Calculated properties

InGaPAs (space group Cm); DFT (r2SCAN); a 13.55 Å; length of lattice vector b 4.079 Å; lattice parameter c 11.60 Å; D_calc 4.993 g/cm³; mean distance to the closest neighbouring atom 2.438 Å; β (conventional cell) 115.3 deg
hcp copper; DFT (PBEsol); a 2.507 Å; lattice parameter c 4.137 Å; D_calc 9.376 g/cm³; mean distance to the closest neighbouring atom 2.507 Å; shortest Cu–neighbor distance in the first coordination shell 2.507 Å; maximum first-shell bond length around copper 2.524 Å; vs measured: Cu (Fm-3m): density = 8.96 g/cm³ (at STP)
tungsten molybdenum silicide (W2MoSi6) (space group C2/m), ε_[001] = +2.4%, uniaxial; DFT (PBE); a 8.509 Å; length of lattice vector b 3.209 Å; lattice parameter c 9.910 Å; D_calc 8.419 g/cm³; mean distance to the closest neighbouring atom 2.600 Å; shortest W–neighbor distance in the first coordination shell 2.627 Å
HfTiN2 (space group P-6m2), -1% biaxial strain in the (11-20) plane; DFT (PBEsol); a 3.011 Å; lattice parameter c 5.170 Å; D_calc 10.32 g/cm³; mean distance to the closest neighbouring atom 2.144 Å; shortest Hf–neighbor distance in the first coordination shell 2.194 Å; maximum first-shell bond length around hafnium 2.208 Å
cobalt silver gallium antimonide (CoAgGaSb) (space group Pmn21); DFT (PBE); a 3.812 Å; length of lattice vector b 7.081 Å; lattice parameter c 5.205 Å; D_calc 8.470 g/cm³; mean distance to the closest neighbouring atom 2.534 Å
CsYZn8 intermetallic (space group C2/m); DFT (PBE); a 12.75 Å; length of lattice vector b 4.397 Å; lattice parameter c 9.367 Å; D_calc 4.893 g/cm³; mean distance to the closest neighbouring atom 2.763 Å; β (conventional cell) 105.6 deg
ordered TiW0.5Mo0.5Si2 (space group Pm), +3% isotropic strain within the (001) plane; DFT (PBE); a 5.008 Å; length of lattice vector b 4.160 Å; lattice parameter c 5.804 Å; D_calc 6.703 g/cm³; mean distance to the closest neighbouring atom 2.573 Å; shortest Mo–neighbor distance in the first coordination shell 2.566 Å
barium hafnium tin oxide (Ba3HfSn2O9) (space group P4/mmm), ε_[110] = +1%, uniaxial; DFT (PBEsol); a 4.153 Å; lattice parameter c 12.33 Å; D_calc 7.588 g/cm³; mean distance to the closest neighbouring atom 2.234 Å; shortest O–neighbor distance in the first coordination shell 2.051 Å; maximum first-shell bond length around oxygen 2.077 Å
L21 VFe2Al; DFT (PBE); a 5.701 Å; D_calc 6.796 g/cm³; mean distance to the closest neighbouring atom 2.469 Å; vs measured: a = 5.761 Å
InBSb2 (space group P-4m2); DFT (PBE); a 4.110 Å; lattice parameter c 6.267 Å; D_calc 5.790 g/cm³; mean distance to the closest neighbouring atom 2.498 Å; shortest Sb–neighbor distance in the first coordination shell 2.398 Å; maximum first-shell bond length around antimony 2.398 Å
Sn3Ge2SiN8 (space group Pm), -2% biaxial strain in the (001) plane; DFT (r2SCAN); a 8.199 Å; length of lattice vector b 3.152 Å; lattice parameter c 8.527 Å; D_calc 5.515 g/cm³; mean distance to the closest neighbouring atom 1.853 Å; shortest N–neighbor distance in the first coordination shell 1.726 Å
magnesium cobalt germanide (MgCo6Ge6) (space group P6/mmm); DFT (PBE); a 5.066 Å; lattice parameter c 7.716 Å; vs measured: a = 5.071, c = 7.745 Å (diffraction)